Compound & Space group & System & experimental value & Method & Result \\
\hline
Cs$_{2}$MnF$_{6}$ (cesium hexafluoromanganate(IV)) & P$\bar{3}$m1 & - & Cs2MnF6 (K2PtCl6 type, Fm-3m): density 4.068 g/cm³ (X-ray density) & PBEsol & unit-cell edge length a 6.060 angstrom; cell length c 4.991 angstrom; ρ$_{calc}$ 4.548 g/cm3; ⟨d$_{NN}$⟩ 2.100 angstrom; min. Cs–1NN distance 3.073 angstrom; longest Cs bond length in the first coordination shell 3.200 angstrom \\
Sn$_{3}$Zr$_{2}$SSe$_{9}$ & P3m1 & - & - & r2SCAN+rVV10 & unit-cell edge length a 3.798 angstrom; cell length c 30.92 angstrom; ρ$_{calc}$ 5.509 g/cm3; ⟨d$_{NN}$⟩ 2.690 angstrom \\
wurtzite-derived beryllium silicon nitride & - & -1.5% biaxial strain in the (010) plane & BeSiN2 (Pna21): a = 2.869, c = 4.668 Å (mean value; basic cell, superstructure ignored, on the paper's own axes); unstrained BeSiN2 (Pna21): density 3.24 g/cm³ (298 K, X-ray) & HSE06 & unit-cell edge length a 4.887 angstrom; lattice constant b 5.769 angstrom; cell length c 4.590 angstrom; ρ$_{calc}$ 3.342 g/cm3; ⟨d$_{NN}$⟩ 1.726 angstrom; min. Si–1NN distance 1.719 angstrom \\
PdHgIn4 & P4/mmm & - & - & r²SCAN & unit-cell edge length a 4.615 angstrom; cell length c 6.848 angstrom; ρ$_{calc}$ 8.724 g/cm3; ⟨d$_{NN}$⟩ 2.817 angstrom \\
ZrNi$_{2}$Si$_{3}$ & I4/mmm & - & - & r²SCAN & unit-cell edge length a 3.785 angstrom; cell length c 23.34 angstrom; ρ$_{calc}$ 5.817 g/cm3; ⟨d$_{NN}$⟩ 2.340 angstrom \\
Hf$_{2}$ZrVMn$_{2}$Si$_{4}$ & Cm & +2.4% uniaxial strain along [010] & - & r²SCAN & unit-cell edge length a 9.473 angstrom; lattice constant b 4.002 angstrom; cell length c 9.218 angstrom; ρ$_{calc}$ 7.814 g/cm3; ⟨d$_{NN}$⟩ 2.439 angstrom; min. Mn–1NN distance 2.236 angstrom \\
SrBi2O4 & C2/m & - & a = 19.301, b = 4.356, c = 6.105 Å (X-ray powder diffraction, on the paper's own axes), density 7.392 g/cm³ (from XRD lattice parameters) & r2SCAN+D3(BJ) & unit-cell edge length a 19.25 angstrom; lattice constant b 4.337 angstrom; cell length c 6.006 angstrom; ρ$_{calc}$ 7.561 g/cm3; ⟨d$_{NN}$⟩ 2.132 angstrom; β angle of the conventional unit cell 93.55 degrees \\
RbCo$_{3}$O$_{6}$ & C2/m & - & - & PBEsol & unit-cell edge length a 4.838 angstrom; lattice constant b 8.378 angstrom; cell length c 6.755 angstrom; ρ$_{calc}$ 4.472 g/cm3; ⟨d$_{NN}$⟩ 1.963 angstrom; β angle of the conventional unit cell 103.7 degrees \\
In$_{3}$SnBi & P2$_{1}$/m & - & - & PBEsol & unit-cell edge length a 4.845 angstrom; lattice constant b 4.878 angstrom; cell length c 11.71 angstrom; ρ$_{calc}$ 8.220 g/cm3; ⟨d$_{NN}$⟩ 3.196 angstrom; β angle of the conventional unit cell 101.2 degrees \\
SeO$_{2}$ (selenium dioxide) & Pmc2$_{1}$ & +0.75% biaxial strain in the (100) plane & unstrained SeO2 (selenolite, P42/mbc): density 4.16 g/cm³ (calculated from X-ray cell) & HSE06+D3 & unit-cell edge length a 5.068 angstrom; lattice constant b 4.536 angstrom; cell length c 7.861 angstrom; ρ$_{calc}$ 4.079 g/cm3; ⟨d$_{NN}$⟩ 1.675 angstrom; longest O bond length in the first coordination shell 1.791 angstrom \\
Mo$_{2}$GaC MAX phase & P6$_{3}$/mmc & -2.4% uniaxial strain along [0001] & unstrained Mo2GaC (P63/mmc): a = 3.01, c = 13.18 Å (powder), density 8.79 g/cm³ (theoretical density from lattice parameters) & r²SCAN & unit-cell edge length a 3.096 angstrom; cell length c 12.76 angstrom; ρ$_{calc}$ 8.579 g/cm3; ⟨d$_{NN}$⟩ 2.269 angstrom; min. Ga–1NN distance 2.724 angstrom; longest Ga bond length in the first coordination shell 3.096 angstrom \\
Y3ZrRh4 & P4/mmm & - & - & r²SCAN & unit-cell edge length a 3.350 angstrom; cell length c 13.86 angstrom; ρ$_{calc}$ 8.217 g/cm3; ⟨d$_{NN}$⟩ 2.888 angstrom; min. Y–1NN distance 2.926 angstrom; longest Y bond length in the first coordination shell 3.494 angstrom \\
Hf$_{5}$ZrSn$_{2}$Ge & Amm2 & +1.2% uniaxial strain along [010] & - & r²SCAN & unit-cell edge length a 3.790 angstrom; lattice constant b 13.32 angstrom; cell length c 7.599 angstrom; ρ$_{calc}$ 11.20 g/cm3; ⟨d$_{NN}$⟩ 2.839 angstrom; min. Zr–1NN distance 2.692 angstrom \\
Y3ScPt4Ag4 & Cm & - & - & r²SCAN & unit-cell edge length a 9.047 angstrom; lattice constant b 11.12 angstrom; cell length c 5.244 angstrom; ρ$_{calc}$ 10.64 g/cm3; ⟨d$_{NN}$⟩ 2.806 angstrom; β angle of the conventional unit cell 115.6 degrees \\
TiPd2Au4 & C2/m & - & - & r²SCAN & unit-cell edge length a 9.180 angstrom; lattice constant b 3.924 angstrom; cell length c 6.427 angstrom; ρ$_{calc}$ 15.18 g/cm3; ⟨d$_{NN}$⟩ 2.781 angstrom; β angle of the conventional unit cell 97.58 degrees \\
HfZr$_{4}$C$_{4}$N & I4/mmm & - & - & r²SCAN & unit-cell edge length a 3.302 angstrom; cell length c 23.42 angstrom; ρ$_{calc}$ 7.873 g/cm3; ⟨d$_{NN}$⟩ 2.305 angstrom \\
ordered ScTa$_{0.5}$Nb$_{0.5}$O$_{4}$ & Pnc2 & at 12 GPa & - & PBEsol & unit-cell edge length a 4.930 angstrom; lattice constant b 4.423 angstrom; cell length c 11.93 angstrom; ρ$_{calc}$ 6.276 g/cm3; ⟨d$_{NN}$⟩ 1.941 angstrom \\
Ta$_{15}$Ru & Pm$\bar{3}$m & - & - & r²SCAN & unit-cell edge length a 6.575 angstrom; ρ$_{calc}$ 16.45 g/cm3; ⟨d$_{NN}$⟩ 2.824 angstrom \\
TiMnO4 & P21/c & -2% biaxial strain in the (001) plane & - & r²SCAN & unit-cell edge length a 5.255 angstrom; lattice constant b 4.419 angstrom; cell length c 5.390 angstrom; ρ$_{calc}$ 4.814 g/cm3; ⟨d$_{NN}$⟩ 1.879 angstrom; min. Mn–1NN distance 1.856 angstrom \\
ordered Si$_{0.5}$Ge$_{0.5}$ & I$\bar{4}$m2 & - & - & r²SCAN & unit-cell edge length a 4.940 angstrom; cell length c 2.769 angstrom; ρ$_{calc}$ 4.950 g/cm3; ⟨d$_{NN}$⟩ 2.565 angstrom \\
Au$_{3}$Ag$_{4}$In$_{2}$ & C2/m & - & - & PBEsol & unit-cell edge length a 9.467 angstrom; lattice constant b 4.094 angstrom; cell length c 8.800 angstrom; ρ$_{calc}$ 13.07 g/cm3; ⟨d$_{NN}$⟩ 2.872 angstrom; β angle of the conventional unit cell 111.1 degrees \\
CsPbBr$_{3}$ (cesium lead bromide) & Cmcm & -2% uniaxial strain along [100] & unstrained CsPbBr3 (orthorhombic, Pnma): density 4.87 g/cm³ (300 K) & HSE06 & unit-cell edge length a 4.443 angstrom; lattice constant b 15.52 angstrom; cell length c 11.48 angstrom; ρ$_{calc}$ 4.866 g/cm3; ⟨d$_{NN}$⟩ 3.159 angstrom; min. Pb–1NN distance 3.019 angstrom \\
Mo$_{3}$VSe$_{4}$Te$_{4}$ & Pm & -1.5% uniaxial strain along [010] & - & r2SCAN+rVV10 & unit-cell edge length a 5.960 angstrom; lattice constant b 3.381 angstrom; cell length c 13.78 angstrom; ρ$_{calc}$ 6.976 g/cm3; ⟨d$_{NN}$⟩ 2.572 angstrom; min. Te–1NN distance 2.686 angstrom \\
BaIrIn$_{2}$ & Cmcm & at 1 GPa & BaIrIn2 (Cmcm): a = 4.433, b = 11.513, c = 8.06 Å (diffraction, on the paper's own axes) & r²SCAN & unit-cell edge length a 4.473 angstrom; lattice constant b 11.46 angstrom; cell length c 8.037 angstrom; ρ$_{calc}$ 9.014 g/cm3; ⟨d$_{NN}$⟩ 2.871 angstrom; min. Ir–1NN distance 2.796 angstrom \\
Ba$_{2}$InTe$_{4}$ & P2$_{1}$/m & +1% biaxial strain in the (001) plane & - & r²SCAN & unit-cell edge length a 8.454 angstrom; lattice constant b 6.903 angstrom; cell length c 9.883 angstrom; ρ$_{calc}$ 5.431 g/cm3; ⟨d$_{NN}$⟩ 3.008 angstrom; min. Ba–1NN distance 3.559 angstrom \\
RhPtAgAl & F$\bar{4}$3m & - & - & r²SCAN & unit-cell edge length a 6.227 angstrom; ρ$_{calc}$ 11.91 g/cm3; ⟨d$_{NN}$⟩ 2.696 angstrom; min. Pt–1NN distance 2.696 angstrom; longest Pt bond length in the first coordination shell 2.696 angstrom \\
scheelite calcium tungstate & - & - & a = 5.257, c = 11.372 Å (scheelite), density 6 g/cm³ (scheelite, specific gravity) & r²SCAN & unit-cell edge length a 5.258 angstrom; cell length c 11.36 angstrom; ρ$_{calc}$ 6.089 g/cm3; ⟨d$_{NN}$⟩ 1.906 angstrom; min. O–1NN distance 1.799 angstrom; longest O bond length in the first coordination shell 1.799 angstrom \\
Nb$_{5}$CN$_{4}$ & R$\bar{3}$m & at 3 GPa & - & r²SCAN & unit-cell edge length a 3.123 angstrom; cell length c 38.24 angstrom; ρ$_{calc}$ 8.212 g/cm3; ⟨d$_{NN}$⟩ 2.189 angstrom; min. N–1NN distance 2.185 angstrom; longest N bond length in the first coordination shell 2.277 angstrom \\
Cs$_{2}$U$_{2}$O$_{7}$ (cesium diuranate) & C2/m & +0.75% biaxial strain in the (001) plane & - & r²SCAN & unit-cell edge length a 14.68 angstrom; lattice constant b 4.369 angstrom; cell length c 7.511 angstrom; ρ$_{calc}$ 6.433 g/cm3; ⟨d$_{NN}$⟩ 2.157 angstrom; min. O–1NN distance 1.848 angstrom \\
Sn$_{2}$Cu$_{5}$S$_{7}$ & C2 & +1.2% biaxial strain in the (100) plane & Sn2Cu5S7 (C2): a = 12.058, b = 5.406, c = 8.503 Å (293 K, synchrotron powder diffraction, on the paper's own axes) & r²SCAN & unit-cell edge length a 11.90 angstrom; lattice constant b 5.454 angstrom; cell length c 8.603 angstrom; ρ$_{calc}$ 4.694 g/cm3; ⟨d$_{NN}$⟩ 2.311 angstrom; min. Cu–1NN distance 2.283 angstrom \\
Nb$_{4}$O$_{5}$ & P4$_{2}$/nmc & - & a = 6.651, c = 4.814 Å (diffraction) & r²SCAN & unit-cell edge length a 6.661 angstrom; cell length c 4.810 angstrom; ρ$_{calc}$ 7.028 g/cm3; ⟨d$_{NN}$⟩ 2.095 angstrom; min. O–1NN distance 2.081 angstrom; longest O bond length in the first coordination shell 2.203 angstrom \\
TaMoCN & P3m1 & - & - & r²SCAN & unit-cell edge length a 2.935 angstrom; cell length c 22.99 angstrom; ρ$_{calc}$ 11.73 g/cm3; ⟨d$_{NN}$⟩ 2.199 angstrom; min. N–1NN distance 2.172 angstrom; longest N bond length in the first coordination shell 2.257 angstrom \\